Task: estimate the DFT-PBEsol result for antifluorite Li$_2$O(111) (thickness t = 7.9 Å).
Answer: mean distance to the closest neighbouring atom 1.976 angstrom, film thickness measured between the outermost atomic centers 6.545 angstrom and smallest interatomic separation 1.969 angstrom

Q: What does PET-OMat-S+D3(BJ) (machine-learned potential) give for a neutral K vacancy defect in cubic K$_2$TaNbO$_6$ (space group Fm$\bar{3}$m) (40-atom simulation cell, with respect to the elemental phases)?
A: The energy of formation is 3.98 eV.

Q: What does GFN1-xTB (tight binding) give for Pb8TeSSe6 (space group P2/m)?
A: The polycrystalline transverse sound velocity is 2.288 km/s and the elastic Debye temperature θ$_D$ is 256.2 K.

In experiments on MoO3 (Pnma), the volume is 12.69 Å³/atom (diffraction).
Q: What does DFT-r2SCAN give for ReO3-type MoO$_3$ (space group Pm$\bar{3}$m)?
A: The V/N is 13.6 Å³ per atom.

Task: estimate the DFT-HSE06 result for a neutral Hf vacancy defect in a sheet of HfS$_2$ (periodic cell with 36 atoms) (remark: doubtful: the step to a band edge, which was taken from another method's bands, may not hold here).
Answer: work function Φ 6.78 eV

Q: What does DFT-r2SCAN give for trigonal B$_2$NP (space group P3m1)?
A: The electron band mass is 0.41 m₀.

Q: What does PBE+D3(BJ) give for trigonal Cd$_2$AsCl(11$\bar{2}$0) (space group P3m1) (thickness t = 9.0 Å) (remark: doubtful: it includes the strain energy of another functional's geometry)?
A: The surface energy γ is 0.28 J/m2.

Task: estimate the DFT-PBE result for a neutral Zr vacancy defect in B1 ZrN (periodic cell with 32 atoms).
Answer: DOS near E$_F$ (about ±0.4 eV) 0.328 states/eV per atom

Q: What does SCAN give for the (111) surface of Mg2OsH6 (space group Fm-3m) (3.8 Å film)?
A: The electron affinity is 1.20 eV.

Q: What does DFT-PBE give for monoclinic Sc$_4$GaN$_5$(110) (space group C2/m) (thickness t = 11.9 Å)?
A: The VBM depth below vacuum is 3.51 eV.

Q: What does DFT-PBEsol give for AlPb3 (space group Pm-3m)?
A: The mass density is 9.763 g/cm^3, the mean distance to the closest neighbouring atom is 3.391 angstrom, the length of lattice vector a is 4.796 angstrom, the average nearest-neighbor distance around Pb (CN = 12) is 3.391 angstrom and the average nearest-neighbor distance around Al (CN = 12) is 3.391 angstrom.

Task: estimate the r²SCAN+rVV10 result for rhombohedral Hf$_2$N$_2$ClBr (space group R3m).
Answer: hole effective mass (harmonic mean over directions) 1.099 m₀

Task: estimate the DFT-PBEsol result for tetragonal KNi$_2$Se$_2$(100) (space group I4/mmm) (thickness t = 5.8 Å).
Answer: work function Φ 3.80 eV

Q: What does MACE-MPA-0 (machine-learned potential) give for hexagonal Cu$_2$CdSn (space group P$\bar{6}$m2)?
A: The formation energy per atom is 0.07 eV per atom.

In experiments on In2O3 (Ia-3), the ionisation energy is 8.15 eV.
Task: estimate the DFT-PBE result for corundum-type In$_2$O$_3$(0001) (thickness t = 7.4 Å).
Answer: VBM depth below vacuum 6.55 eV

Q: What does DFT (LDA) give for a 2D form of rhombohedral WSSe (space group R3m) (2-layer stack) (remark: doubtful)?
A: The electron affinity is 3.56 eV.